Computed values

When silver in Fm$\bar{3}$m is calculated with r2SCAN, the Fermi velocity averaged over the Fermi surface is 14.68 10⁵ m/s, the VRH shear modulus G is 29.78 GPa, the Young's modulus (Voigt–Reuss–Hill average) is 81.59 GPa, the elastic stiffness constant C$_{11}$ is 125.7 GPa, the elastic stiffness constant C$_{12}$ is 94.05 GPa and the elastic stiffness constant C$_{44}$ is 45.43 GPa. As measured, it has a shear modulus of 27 GPa, a Young's modulus of 78 GPa, a C11 of 124 GPa (single crystal, 300 K), a C12 of 93.67 GPa (fcc, single crystal, 300 K) and a C44 of 46.12 GPa (fcc, single crystal, 300 K).
We ran PBE0@PBE on ordered In$_{0.25}$Ga$_{0.75}$N in P3m1 (-0.5% biaxial strain in the (0001) plane) and found that its calculated band gap is 2.3 eV. In experiments on In0.25Ga0.75N (alloy, wurtzite, P63mc), the band gap is 2.71 eV (film, spectroscopic ellipsometry).